When wurtzite indium(III) nitride in P63mc (-0.5% equibiaxial strain in (11-20)) is calculated with PBEsol (remark: without LO-TO splitting), the highest optical phonon frequency at Γ is 564 cm^-1. As measured, InN (F-43m) has a highest zone-centre phonon of 457 cm⁻¹ (film, Raman scattering).

We ran r²SCAN on tetragonal silicon carbide in I-4m2 (-1% equibiaxial strain in (001)) and found that its density of states N(E) averaged over approximately EF ± 0.2 eV is 0.199 states/eV per atom and its average in-plane stress (tensile positive) is -2.221 GPa.

When rhombohedral barium titanium oxide (-1.5% equibiaxial strain in (0001)) is calculated with PBEsol, the E_strain is 6.585 meV per atom and the average in-plane stress (tensile positive) is -5.357 GPa.

When rhombohedral NiO9P3Rb in R3 (at the lattice parameters of KNiP3O9) is calculated with PBE, the largest on-site spin moment is 1.640 μB.

When Hf2N2S in P63/mmc is calculated with PBE, the electron effective mass m* is 0.44 m_0.

When monoclinic As3Ga5InP3 in Cm (-0.75% equibiaxial strain in (001)) is calculated with HSE06@PBE, the calculated lowest direct band-gap energy E_dir is 1.500 eV.

We ran PBEsol on Ru2FeSn in Fm-3m (+2.4% biaxial strain in the (001) plane, other dimensions held) and found that its density of states N(E) averaged over approximately EF ± 0.2 eV is 0.674 states/eV per atom, its avg. Fermi velocity vF is 3.339 10⁵ m/s, its near-EF spin polarization is 54.15 %, its largest on-site spin moment is 3.114 μB, its E_strain is 23.48 meV per atom and its average in-plane stress (tensile positive) is 10.51 GPa. In experiments on unstrained Ru2FeSn (Fm-3m), the ordered moment is 3.16 μB (for Fe, 15 K, neutron powder diffraction).

When monoclinic Se2Te2TiZr in Pm is calculated with PBE+D3(BJ), the atomic volume is 24.7 Å³/atom.

We ran PBEsol on orthorhombic ordered Hf0.5Zr0.5O2 in Cmmm (external pressure of 12 GPa) and found that its lattice constant a is 6.694 Å, its b is 6.704 Å, its unit-cell edge length c is 3.189 Å, its D_calc is 7.744 g/cm³, its nearest-neighbor distance averaged over all atoms is 2.043 Å and its minimum first-shell distance around O is 2.032 Å.

We ran PBE on hexagonal CaZn2 in P63/mmc and found that its density of states N(E) averaged over approximately EF ± 0.4 eV is 0.486 states/eV per atom.

When InGa3Se3S in P3m1 (-1.2% biaxial strain in the (0001) plane) is calculated with SevenNet-l3i5+D3(BJ) (machine-learned potential), the atomic volume is 24.6 Å³/atom.

We ran r²SCAN+D3(BJ) on trigonal Ga4S2SeTe in P3m1 and found that its electron effective mass m* is 0.19 m_0.

We ran PBEsol on BaPbTi2O6 in Amm2 (-1.5% biaxial strain in the (001) plane) and found that its atomic volume is 12.3 Å³/atom.

When cubic AuInSn in F-43m is calculated with RPBE, the calculated energy gap is 0.00 eV.

When a sheet of NbWTe4 is calculated with PBE+rVV10L, the work function φ is 4.97 eV.

When W2Mo2S7Se in P3m1 (-0.5% biaxial strain in the (0001) plane) is calculated with PBE+D3(BJ), the hole effective mass mh* harmonically averaged over directions is 0.856 m_0, the E_strain is 0.936 meV per atom and the average in-plane stress (tensile positive) is -1.485 GPa.

When AuIn in Cmmm (at 3 GPa) is calculated with PBE, the longest Au–neighbour distance in the first coordination sphere is 3.024 Å and the change in cell volume is -5.606 %.

We ran PBEsol on LiAu2 in P-3m1 (+2.4% biaxial strain in the (0001) plane) and found that its atomic volume is 16.2 Å³/atom.

When α-ytterbium dihydride (-2% uniaxial deformation along [100]) is calculated with PBEsol, the softest optical mode frequency at q = 0 (negative if unstable) is 72.39 cm^-1 and the direction-averaged optical dielectric constant is 4.862.

We ran CHGNet 0.3.0 (machine-learned potential) on diamond-cubic germanium in Fd-3m and found that its arithmetic mean of the Voigt and Reuss shear moduli is 2.15 GPa, its Young's modulus E in the Hill approximation is 6.38 GPa, its single-crystal elastic constant C11 is 64.41 GPa, its single-crystal elastic constant C12 is 55.78 GPa, its single-crystal elastic constant C44 is 1.30 GPa and its Hill-averaged Poisson ratio is 0.482. When it is measured, the shear modulus is 54.8 GPa, the Young's modulus is 132 GPa, the C11 is 128.35 GPa (single crystal, 298 K), the C12 is 47.9 GPa (single crystal, 293 K, ultrasonic), the C44 is 67.1 GPa (single crystal, 298 K) and the Poisson's ratio is 0.28.

When orthorhombic Al3CoRu2 in Pmmm is calculated with PBE, the atomic volume is 13.0 Å³/atom.

When hexagonal ordered W0.5Mo0.5S2 in P-6m2 (+3% equibiaxial strain in (0001)) is calculated with PBE+D3(BJ), the electron effective mass m* is 0.60 m_0.

When trigonal Mo2P4TaW in P3m1 is calculated with PBEsol, the atomic volume is 16.0 Å³/atom.

We ran GFN1-xTB (tight binding) on Al5P4As in Imm2 and found that its atomic volume is 21.5 Å³/atom.

When defect chalcopyrite CdGa2S4 in I-4 is calculated with PBE, the B0 is 37 GPa.

When rhombohedral Nb2Ru3Ta3 in R-3m is calculated with PW91, the density of states N(E) averaged over approximately EF ± 0.2 eV is 0.976 states/eV per atom.

When Co2As in P4/nmm is calculated with PBEsol, the density of states N(E) averaged over approximately EF ± 0.2 eV is 1.268 states/eV per atom, the near-EF spin polarization is -58.85 % and the largest on-site spin moment is 0.563 μB.

When monoclinic Ag5CuSn2 in P21/m (+1.2% uniaxial deformation along [001]) is calculated with PBEsol, the lattice constant a is 7.716 Å, the b is 4.663 Å, the unit-cell edge length c is 7.887 Å, the D_calc is 9.944 g/cm³, the nearest-neighbor distance averaged over all atoms is 2.847 Å and the minimum first-shell distance around Ag is 2.816 Å.

When monoclinic arsenic(III) selenide in C2/m is calculated with PBE+D3(BJ), the minimum first-shell distance around Se is 2.459 Å and the longest Se–neighbour distance in the first coordination sphere is 2.988 Å.

When rhombohedral tetratin triphosphide in R-3m (+1.5% uniaxial deformation along [11-20]) is calculated with rev-vdW-DF2, the density of states N(E) averaged over approximately EF ± 0.2 eV is 0.320 states/eV per atom, the E_strain is 1.485 meV per atom and the tension-positive uniaxial stress is 1.218 GPa.

We ran PBEsol on cubic N4NbTi3 in Pm-3m and found that its D_calc is 6.301 g/cm³, its nearest-neighbor distance averaged over all atoms is 2.128 Å, its lattice constant a is 4.256 Å and its avg. NN distance at the Nb site (6 neighbors) is 2.128 Å.

When wurtzite GaP in P63mc is calculated with PET-MAD-S 1.6 (machine-learned potential), the B0 is 80 GPa. Experimentally, GaP (zincblende, F-43m) has a bulk modulus of 88 GPa.